Calculated properties

Compound & Symmetry & Case & experimental value & Method & Remark & Calculated E$_{gap}$ [eV] \\
\hline
GaAl2P3 & P3m1 & -0.8% uniaxial strain along [0001] & - & DD-r2SCANH & - & 2.36 \\
ordered Hf$_{0.75}$Zr$_{0.25}$S$_{2}$ & Pm & - & - & GW (G0W0 from HSE06) & - & 2.06 \\
macedonite (PbTiO$_{3}$) & - & -1.2% [100] uniaxial strain & - & DSH & - & 3.64 \\
Ga3AlP3N & Pmm2 & - & - & M06-SX & - & 0.72 \\
ordered Hf$_{0.5}$Ti$_{0.5}$Te$_{2}$ & P2/m & - & - & HISS+SOC & - & 0.00 \\
HfN2O6F2 & P-3m1 & - & - & RS-DDH & - & 6.59 \\
HfTaGe & Ima2 & - & - & DFT (PBEsol) & - & 0.00 \\
Zr$_{3}$Pt$_{3}$Ge$_{2}$C & I$\bar{4}$m2 & - & - & r2SCAN meta-GGA & - & 0.53 \\
PbBrI & R$\bar{3}$m & (0001) in-plane biaxial strain of +1% & - & rVV10 & - & 1.90 \\
InGa2B2P5 & R3m & at 1.5 GPa & - & HSE06 hybrid DFT & - & 0.86 \\
scandium gallium aluminum nitride ScGaAlN$_{3}$ & I4mm & (110) in-plane biaxial strain of +4.5% & - & TASK & - & 1.67 \\
niobium vanadium sulfide NbVS$_{5}$ & P2$_{1}$/m & - & - & evGW0@r2SCAN & - & 0.87 \\
scheelite CaWO$_{4}$ & - & under 6 GPa & - & r2SCANh & - & 5.38 \\
Al$_{4}$N$_{3}$P & Cm & - & - & HSE06 hybrid DFT & - & 1.26 \\
lanthanum nickel silicide LaNiSi$_{2}$ & R$\bar{3}$m & same cell size and shape as SrNiSi$_{2}$ & - & HISS & - & 0.00 \\
Nb2S & P4/nmm & +2% uniaxial strain along [110] & - & HSE06+D3(BJ) & - & 0.00 \\
CsNaMg2Sb2 & P4mm & - & - & HSE06 hybrid DFT & - & 1.39 \\
Cd5SeTe4 & I-4m2 & - & Cd5SeTe4 (alloy, F-43m): band gap 1.43 eV (photoluminescence) & MGGAC & - & 1.88 \\
barium platinum zinc germanide BaPtZnGe$_{2}$ & I$\bar{4}$m2 & - & - & HSE03+SOC & - & 0.00 \\
strontium zirconium aluminum oxide Sr$_{3}$ZrAl$_{2}$O$_{9}$ & P$\bar{3}$m1 & - & - & HSE06 hybrid DFT & - & 0.00 \\
Ge$_{3}$C & R$\bar{3}$m & (0001) in-plane biaxial strain of +2.4% & - & HSE06 hybrid DFT & - & 0.00 \\
Ag$_{3}$SbO$_{4}$ & P$\bar{4}$3n & ε = +2% along [110], all other strain components zero & - & HSE12 & doubtful & 1.26 \\
ordered Ba$_{0.25}$Ca$_{0.75}$Se & P4/mmm & under 8 GPa & - & HSE06 hybrid DFT & - & 2.48 \\
Cd5SnS5Te & P3m1 & - & - & WC & - & 0.00 \\
ZrTiSb & P4/nmm & - & - & HSE12s & - & 0.00 \\
HfZrSi$_{2}$O$_{8}$ & I$\bar{4}$ & +2.4% (001) biaxial strain, out-of-plane dimension fixed & - & r2SCAN meta-GGA & - & 4.56 \\
magnesium cadmium zinc oxide Mg$_{4}$CdZnO$_{6}$ & Pm & - & - & HSE06 hybrid DFT & - & 3.24 \\
Li$_{3}$NbS$_{3}$Te & R3m & (0001) in-plane biaxial strain of +1% & - & GLLB-SC & - & 3.63 \\
Ru-Ir compound Ru$_{5}$Ir & P$\bar{6}$2m & - & - & HSE06 hybrid DFT & - & 0.00 \\
barium calcium zinc germanide BaCaZn$_{2}$Ge$_{2}$ & P$\bar{3}$m1 & - & - & HSEsol & - & 0.00 \\
sodium indium selenide NaInSe$_{2}$ & P$\bar{3}$m1 & - & - & PBEsol+SOC & - & 0.90 \\
Sr$_{4}$Au$_{4}$AsP$_{3}$ & Imm2 & - & - & HSE06 hybrid DFT & - & 0.58 \\